DFT results

r²SCAN+rVV10 gives a Si3As2I3(0001) slab (space group P312) an ionization potential (semilocal DFT) of 5.59 eV and a CBM depth below vacuum (semi-local functional) of 4.01 eV. r²SCAN+rVV10 gives a RbInO(001) slab (space group C2/m) an ionization potential (semilocal DFT) of 1.98 eV and a CBM depth below vacuum (semi-local functional) of 1.09 eV. r²SCAN+rVV10 gives the (101) facet of MgGa2Se4 (magnesium gallium selenide) (space group I-42m) an ionization potential (semilocal DFT) of 6.43 eV and a CBM depth below vacuum (semi-local functional) of 4.66 eV. r²SCAN+rVV10 gives a defect chalcopyrite mercury gallium telluride(100) slab (against: TiO2) an ionization potential (semilocal DFT) of 5.67 eV and a CBM depth below vacuum (semi-local functional) of 4.52 eV. r²SCAN+rVV10 predicts that the (001) surface of Nb2WO6(SeO4)2 (space group C2) has an ionization potential (semilocal DFT) of 8.73 eV and a CBM depth below vacuum (semi-local functional) of 5.51 eV. r²SCAN+rVV10 predicts that the (011) facet of InSbO4 (indium antimonate) (space group P2_1/c) has an ionization potential (semilocal DFT) of 8.01 eV and a CBM depth below vacuum (semi-local functional) of 6.62 eV. r²SCAN+rVV10 predicts that a Tl6Se2IBr(001) slab (space group Pmn2_1) has an ionization potential (semilocal DFT) of 4.30 eV and a CBM depth below vacuum (semi-local functional) of 3.29 eV. r²SCAN+rVV10 predicts that a LiSrBi(101) slab (space group Pnma) has an ionization potential (semilocal DFT) of 2.95 eV and a CBM depth below vacuum (semi-local functional) of 2.15 eV. Experimentally, GeS (Pnma) has an electron affinity of 4.11 eV (photoemission ionisation energy minus band gap). Experimentally, GeS (orthorhombic layered, Pnma) has an ionisation energy of 5.74 eV (XPS). r²SCAN+rVV10 gives the (010) facet of GeS (germanium(II) sulfide) (space group Pca2_1) an ionization potential (semilocal DFT) of 4.78 eV and a CBM depth below vacuum (semi-local functional) of 3.93 eV. r²SCAN+rVV10 predicts that the (001) surface of PbInF7 (space group P21) has an ionization potential (semilocal DFT) of 11.28 eV and a CBM depth below vacuum (semi-local functional) of 8.62 eV. r²SCAN+rVV10 predicts that a Cd2SnS4(001) slab (space group I-4) has an ionization potential (semilocal DFT) of 6.12 eV and a CBM depth below vacuum (semi-local functional) of 4.28 eV.